Calculated properties

With r2SCAN+SOC, we obtain for ReO3-type tungsten(VI) oxide a calculated E$_{g}$^dir of 1.773 eV. In experiments on WO3 (P21/c), the smallest direct gap is 3.5 eV (direct optical gap, photoelectrochemical).
With PET-OMat-S (machine-learned potential), we obtain for FePt [Pm-3m] (remark: not the ground state) a formation enthalpy of -0.06 eV atom⁻¹. Experiment gives FePt (P4/mmm) a formation enthalpy of -45.9 kJ/mol, or -0.238 eV per atom (give or take 0.02).
With PBEsol, we obtain for weberite-type Y$_{3}$TaO$_{7}$ [C222$_{1}$] ((001) biaxial strain, ε = +3%) an average electron effective mass of 1.16 m_0.
With HSE06@PBE, we obtain for TlAlO2 [Fd-3m] a calculated electronic band gap of 3.50 eV.